Calculated properties

| Crystal | Space group | System | observed | Method | Remark | Mean atomic volume [Å³/atom] |
|---|---|---|---|---|---|---|
| cubic CsHgCl3 | Pm-3m | -1.5% uniaxial strain along [110] | unstrained CsHgCl3 (Pm-3m): volume = 32.20 Å³/atom (diffraction) | PBEsol+D3 | - | 29.3 |
| trigonal In3GaTe2Se2 | P3m1 | +1.5% (0001) biaxial strain | - | PBE+D3(BJ) | - | 31.1 |
| C15 LuFe2 | Fd-3m | spins alternating (001) planes | - | PBE | - | 14.9 |
| HfZrO4 | P21/c | - | - | PBE | - | 12.9 |
| tetragonal Pb3O2Se | I4/mmm | - | - | PBEsol | - | 21.6 |
| cubic CoPb2TeO6 | - | - | volume = 12.82 Å³/atom (diffraction) | PET-OMat-S (machine-learned potential) | not the ground state | 13.3 |
| trigonal Ga2BP3 | P3m1 | - | - | MACE-MPA-0 (machine-learned potential) | - | 17.7 |
| hexagonal TaMoS4 | P-6m2 | -0.5% (0001) biaxial strain | - | PBE+D3(BJ) | - | 17.9 |
| tetragonal In2S2Te | I4/mmm | - | - | PBE+D3(BJ) | - | 23.6 |
| monoclinic Ga4P2AsSb | Cm | - | - | LDA | - | 22.2 |
| rhombohedral MgMn4S6 | R-3 | - | - | PBEsol | - | 15.2 |
| monoclinic HfZrTa2Se8 | P2/m | - | - | PBE+D3(BJ) | - | 22.5 |
| monoclinic ordered ZrSi0.5Ge0.5 | C2/m | - | - | PBEsol | - | 18.1 |
| L12 AuCu3 | - | - | volume = 13.08 Å³/atom (diffraction) | PW91 | - | 13.7 |
| PrCrO3 | Pnma | - | PrCrO3 (Pm-3m): volume = 11.77 Å³/atom (diffraction) | PBE+U | - | 12.1 |
| orthorhombic PtPdSn8 | C222 | - | - | PBEsol | - | 23.4 |
| Hf3AlC2 MAX phase | P63/mmc | - | - | PBEsol | - | 15.0 |
| tetragonal Fe3Co3Mg2C2 | P4mm | ε_[110] = -0.5%, uniaxial | - | PBEsol | - | 10.6 |
| InGaO3 | Cm | - | InGaO3 (P63/mmc): volume = 11.42 Å³/atom (diffraction) | PET-OMat-S (machine-learned potential) | - | 12.7 |
| trigonal ordered Mg0.5Zn0.5Te | P3m1 | - | - | PBEsol | - | 30.6 |
| Pt2Al3 | P-3m1 | at 5 GPa | - | r2SCAN | - | 15.5 |
| monoclinic ordered AlP0.75As0.25 | Cm | - | - | GFN1-xTB (tight binding) | - | 21.4 |
| cubic ordered Sn0.5Ge0.5 | F-43m | +3% (001) biaxial strain | - | GFN1-xTB (tight binding) | - | 28.8 |
| hexagonal yttrium scandate | P63/mmc | - | - | LAK | - | 13.9 |